Calculated properties

Ni4Pt (I4/m), -1.5% axial strain in the [110] direction by HSE06 -> volume 12.4 Å³/atom
Rh (metallic rhodium) (P6_3/mmc), +1% (0001) biaxial strain by LDA -> volume 13.5 Å³/atom; vs expt.: unstrained Rh (Fm-3m): volume = 13.75 Å³/atom (diffraction)
Hg2Ge2N3As (C2) by r2SCAN -> volume 16.5 Å³/atom
PbInIr2 (P4/mmm) by r2SCAN -> volume 17.9 Å³/atom